Computed values

With PET-OMat-S (machine-learned potential), we obtain for cubic Li3Bi (-0.75% uniaxial strain parallel to [111]) a volume per atom of 18.9 Å^3/atom. Calculations on SiCO4 (space group No. 4) with DFT-PBEsol yield a volume per atom of 10.7 Å^3/atom. Calculations on CuTa (space group Cmcm) with DFT-PBEsol yield a volume per atom of 14.6 Å^3/atom. With rigid-ion Morse (force field), we obtain for wurtzite MgO a volume per atom of 12.1 Å^3/atom. Measurements on MgO (Fm-3m) find a volume of 9.35 Å³/atom (300 K, diffraction). With DFT-PBEsol, we obtain for Nb2AsP (space group No. 7) a volume per atom of 16.4 Å^3/atom. With PET-OMAD-S+D3(BJ) (machine-learned potential), we obtain for V2O5 (space group No. 2) a volume per atom of 12.4 Å^3/atom. In the lab, V2O5 (Pmmn) shows a volume of 12.80 Å³/atom (292 K, diffraction). With rev-vdW-DF2, we obtain for PtSnWSe6 (space group No. 156) (external pressure of 0.5 GPa) a volume per atom of 22.5 Å^3/atom. Calculations on ZnSnSi2O7 (space group No. 5) with DFT-r2SCAN yield a volume per atom of 11.3 Å^3/atom. Calculations on VW4Si10 (space group No. 139) (external pressure of 6 GPa) with PET-OMat-S (machine-learned potential) yield a volume per atom of 13.2 Å^3/atom. With PET-OMat-S+D3(BJ) (machine-learned potential), we obtain for vacancy-ordered double perovskite Cs2HfCl6 (-1.5% (110) biaxial strain) a volume per atom of 30.9 Å^3/atom. With GFN1-xTB (tight binding), we obtain for In5GaN6 (space group Cm) a volume per atom of 16.5 Å^3/atom. Calculations on WMo3SeTe7 (space group No. 6) with rev-vdW-DF2 yield a volume per atom of 25.1 Å^3/atom. With optB88-vdW, we obtain for HfZrTi2Se8 (space group P2/m) a volume per atom of 24.3 Å^3/atom. Calculations on Ba2AlTaO6 (space group No. 225) (relaxed from Fm-3m) with DFT-PBEsol yield a volume per atom of 12.5 Å^3/atom. With DFT-PBEsol, we obtain for BaSrHfSnO6 (space group No. 47) a volume per atom of 13.9 Å^3/atom. Calculations on Ag2HgSiTe4 (space group No. 121) with DFT-r2SCAN yield a volume per atom of 31.6 Å^3/atom. Calculations on MgZn3S4 (space group No. 156) with DFT-PBEsol yield a volume per atom of 20.0 Å^3/atom. Calculations on MgZnO2 (space group No. 74) with DFT-PBEsol yield a volume per atom of 9.6 Å^3/atom. Calculations on AgAu4Sb (space group No. 187) with DFT-PBEsol yield a volume per atom of 18.5 Å^3/atom. With DFT-PBEsol, we obtain for YZnSn (space group Imma) a volume per atom of 21.5 Å^3/atom. Calculations on SrLaAlO4 (space group No. 107) with DFT-PBE yield a volume per atom of 13.0 Å^3/atom. Calculations on Si2CGe (space group Pmm2) with PET-OMAD-S (machine-learned potential) yield a volume per atom of 15.4 Å^3/atom. Calculations on MgSiN2 (space group R-3m) with DFT-PBE yield a volume per atom of 8.7 Å^3/atom. With DFT-PBEsol, we obtain for Ce2TeS (space group P4/mmm) (-1% biaxial strain in the (100) plane) a volume per atom of 26.1 Å^3/atom. Calculations on anti-CdCl2-type Cs2O (-1.2% (0001) biaxial strain) with MACE-MPA-0 (machine-learned potential) yield a volume per atom of 39.6 Å^3/atom. When unstrained Cs2O (R-3m) is measured, the volume is 33.10 Å³/atom (diffraction). With DFT-PBE, we obtain for stannite Cu2HgSiTe4 (space group No. 121) a volume per atom of 29.0 Å^3/atom. Calculations on Pb2SSe (space group No. 12) with rSCAN yield a volume per atom of 27.8 Å^3/atom. Calculations on NiPt3Pd2Au2 (space group No. 42) (+2.25% (010) biaxial strain) with EAM (force field) yield a volume per atom of 15.2 Å^3/atom. Calculations on LaCrGe3 (space group P63/mmc) (spins ferromagnetic) with DFT-PBE yield a volume per atom of 19.3 Å^3/atom. Experimentally, LaCrGe3 (P63/mmc) has a volume of 19.20 Å³/atom (295 K, diffraction). With DFT (LDA), we obtain for Co2Ni5Al7 (space group No. 10) (+2.4% (010) biaxial strain) a volume per atom of 11.6 Å^3/atom. Calculations on Ta2NbN3 (space group No. 187) with DFT-PBE yield a volume per atom of 11.0 Å^3/atom. Calculations on Nb4Al3C6 (space group No. 194) with MACE-MPA-0 (machine-learned potential) yield a volume per atom of 11.4 Å^3/atom.